First-principles data

According to DFT-r2SCAN, Y2Ni3Si6 (space group Cmmm) has a density of 5.19 g/cm³, an E_coh of 5.31 eV atom⁻¹ and a total density of states (TDOS) at EF of 0.25 per eV per atom. At the PBEsol+DMFT at 600 K level, α-Sr2CrO4 (space group I4/mmm) (double counting: following, kelvin: 600) shows a magnetic-ion share of the DMFT DOS at the gap edge where that share is smaller (0 if gapless or if a wide band sets the gap) of 0.0 %. At the DFT-r2SCAN level, Au1 H1 P1 (space group R-3m) shows a formation enthalpy of -0.1 eV atom⁻¹. According to r2SCAN+rVV10, Ag1 B1 Cs2 Se4 (space group Pc) has a density of 4.35 g/cm³ and an E_coh of 3.44 eV atom⁻¹. At the DFT-r2SCAN level, Ca1 O13 Si3 Y4 (space group P63) shows a density of 4.45 g/cm³, an energy relative to competing phases of -15 meV per atom and an E_coh of 6.89 eV atom⁻¹. According to DFT-r2SCAN, H2 K1 O4 Os1 (space group P21) has a volume per atom of 10 Å³ per atom. According to DFT-r2SCAN, Na5Pu3O12 (space group R-3) has a density of 6.23 g/cm³, an energy relative to competing phases of 15 meV per atom and an E_coh of 4.88 eV atom⁻¹. According to DFT-HSE06, Be1 C2 Li2 O6 (space group P1) has a theoretical energy band gap of 7.1 eV. According to DFT-r2SCAN, Ru9 Sn4 Ti6 (space group I-4) has a density of 9.29 g/cm³, an energy relative to competing phases of 34 meV per atom, an E_coh of 5.79 eV atom⁻¹ and a total density of states (TDOS) at EF of 0.45 per eV per atom. According to DFT-r2SCAN, Au1 Cd1 Ga1 (space group P-62m) has a density of 11.03 g/cm³, an energy relative to competing phases of 51 meV per atom, an E_coh of 2.60 eV atom⁻¹ and a total density of states (TDOS) at EF of 0.36 per eV per atom. According to DFT-r2SCAN, Co2 H1 Hf1 Mn1 (space group P42/mmc) has a volume per atom of 12 Å³ per atom. At the r2SCAN+U level, Fe2 Gd1 La1 O6 (space group Pmc21) shows a formation enthalpy of -2.8 eV atom⁻¹. At the r2SCAN+rVV10 level, Ni3 Rb1 Te3 (space group Fmmm) shows a volume per atom of 26 Å³ per atom. According to DFT-r2SCAN, palladous oxide (PdO) (space group Fm-3m) has a formation enthalpy of -0.2 eV atom⁻¹. As measured, PdO (P42/mmc) has a formation enthalpy of -120 kJ/mol, or -0.6 eV/atom. At the DFT-HSE06 level, La2 S1 Se2 (space group Pnma) shows a formation enthalpy of -2.3 eV atom⁻¹. At the DFT-r2SCAN level, Gd1 K1 S6 Zr4 (space group P-3m1) shows a rigidity modulus of 44 GPa and a Young's modulus of elasticity of 112 GPa. At the DFT-r2SCAN level, Li2 O6 Si1 W1 (space group R3) shows a formation enthalpy of -2.5 eV atom⁻¹. At the DFT-r2SCAN level, orthorhombic plumbous bromide shows a volume per atom of 32 Å³ per atom. Experiment gives PbBr2 (Pnma) a volume of 30.32 Å³/atom (diffraction). According to DFT-r2SCAN, Ba1 Ge2 Li2 (space group I4/mmm) has a volume per atom of 23 Å³ per atom. According to DFT-r2SCAN, KAgO2 (space group C2/m) has a volume per atom of 16 Å³ per atom. According to DFT-HSE06, Ba2FeWO6 double perovskite (space group Fm-3m) has a volume per atom of 13 Å³ per atom. Experiment gives it a volume of 13.46 Å³/atom (diffraction). According to DFT-r2SCAN, Ni2 O6 Pt1 Sr1 (space group C2) has a magnetic moment of 0.0 μB/atom. According to DFT-PBE, Hf2 Re3 W1 (space group P63/mmc) has a density of 17.23 g/cm³, an E_coh of 7.79 eV atom⁻¹ and a total density of states (TDOS) at EF of 0.89 per eV per atom. At the DFT-r2SCAN level, Sb1 Sn6 Zr10 (space group P-31m) (nonmagnetic calculation) shows a formation enthalpy of -0.7 eV atom⁻¹.